Task: estimate the DFT (r2SCAN) result for the (10-10) surface of InCu3Au2 (P-62m, No. 189) (t_film = 12.7 Å).
Answer: computed E_gap 0.0 eV

Task: estimate the DFT (r2SCAN) result for AsAgSe2 (R-3m, No. 166) (remark: doubtful: the gap is so narrow that the bands may be crossed or inverted).
Answer: computed E_gap 0.1 eV
When AsAgSe2 (rocksalt (B1), Fm-3m) is measured, the band gap is 0.9 eV.

Task: estimate the DFT-PBEsol result for the (10-11) surface of Ta3Nb4Co6 (R-3m) (12.6 Å film).
Answer: computed E_gap 0.0 eV

Task: estimate the DFT (r2SCAN) result for the (100) surface of InLuO3 (Pnma, No. 62) (t_film = 11.4 Å).
Answer: computed E_gap 2.2 eV

Task: estimate the HSE06+D3(BJ) result for Sn2Pt3SeS9 (Cm, No. 8).
Answer: computed E_gap 1.7 eV

Q: What does hybrid DFT (HSE06) give for Pt3V (P21/m, No. 11)?
A: The computed E_gap is 0.0 eV.

Q: What does HISS give for Y2Be2SiO7 (P-421m, No. 113)?
A: The computed E_gap is 7.9 eV.

Q: What does hybrid DFT (HSE06) give for the (100) surface of TiB (Cmcm, No. 63) (t_film = 9.8 Å)?
A: The computed E_gap is 0.0 eV.
In experiments on bulk TiB (Pnma), the band gap is 0 eV (a metal, no gap).

Task: estimate the DFT (r2SCAN) result for MoCrB2 (Amm2, No. 38).
Answer: computed E_gap 0.0 eV

Task: estimate the hybrid DFT (HSE06) result for AgCuPd2La2Ca2 (Cm, No. 8).
Answer: computed E_gap 0.0 eV

Q: What does HISS give for the (100) surface of CuNiLaSi2 (I-4m2, No. 119) (t_film = 8.2 Å)?
A: The computed E_gap is 0.0 eV.

Task: estimate the DFT-PBEsol result for NbCaO3 (R3c, No. 161).
Answer: computed E_gap 0.0 eV

Q: What does r2SCANh give for orthorhombic GaAgSe2?
A: The computed E_gap is 1.5 eV.
When GaAgSe2 (Pna21) is measured, the band gap is 1.83 eV (nanostructure, UV-vis absorption edge extrapolation).

Q: What does HISS give for Mo2WNb (F-43m, No. 216)?
A: The computed E_gap is 0.0 eV.

Task: estimate the hybrid DFT (HSE06) result for the (100) surface of Zn2MgS3 (Cmc21, No. 36) (t_film = 17.4 Å).
Answer: computed E_gap 3.9 eV

Task: estimate the DFT-PBEsol result for the (10-10) surface of MnTl2GeCl6 (R-3, No. 148) (t_film = 8.3 Å) (remark: not the ground state; doubtful: the cells may differ in a second way, such as a distortion that only some of them made, so their differences needn't come from the stated change).
Answer: computed E_gap 2.1 eV